Computed values

* calcium magnesium bismuth iodide (CaMgBiI) [P-3m1]: HSE06 computed minimum direct band gap 2.14 eV
* NaCo3O6·2H2O [C2/m]: r2SCAN+U heat of formation -1.09 eV/atom
* cobalt iridium sulfide (CoIrS3) [Pna2_1]: r2SCAN+rVV10 net magnetic moment μ 0.00 Bohr magnetons per atom
* lithium chromium oxide (Li3Cr2O5) [P1]: r2SCAN+U volume 8.5 Å³/atom
* titanium tungsten oxide (TiW2O6) [P4_2/mnm]: r2SCAN volume 10.9 Å³/atom
* NaMg2PCl2 [R-3m]: r2SCAN+rVV10 computed E_gap 2.90 eV
* niobium telluride (Nb5Te4) [I4/m]: r2SCAN bulk elastic modulus 80 GPa
* Ag2VO4 [C2/m]: r2SCAN+U density ρ 5.95 g cm⁻³, energy relative to the most stable decomposition products 31 meV/atom
* osmium tantalum selenide (OsTa3Se2) [P4mm]: r2SCAN+rVV10 density ρ 13.34 g cm⁻³, energy relative to the most stable decomposition products 226 meV/atom, crystal binding energy relative to isolated atoms 6.93 eV/atom, density of states at the Fermi energy 0.49 per eV per atom
* Na2LiCuTe2 [R3m]: r2SCAN density ρ 4.03 g cm⁻³, energy relative to the most stable decomposition products 124 meV/atom, crystal binding energy relative to isolated atoms 2.80 eV/atom
* lithium technetium chloride (Li2TcCl6) [P-31m]: r2SCAN maximum local magnetic moment 2.02 μB, saturation magnetisation μ_0M_s 0.00 T, E(lowest non-FM order) − E(FM) -18 meV per magnetic atom
* potassium aluminum selenide (K5AlSe4) [P-42m]: HSE06 net magnetic moment μ 0.00 Bohr magnetons per atom
* sodium calcium gallium hydride (NaCaGaH6) [F-43m]: HSE06 computed minimum direct band gap 2.70 eV
* K2MnPdCl6 [P21/c]: r2SCAN+U heat of formation -1.56 eV/atom
* La3WO6(BO3) [P6_3]: r2SCAN volume 13.6 Å³/atom [measured: volume 13.25 Å³/atom (diffraction)]
* strontium copper oxide (SrCu2O3) [Cmmm]: r2SCAN volume 13.2 Å³/atom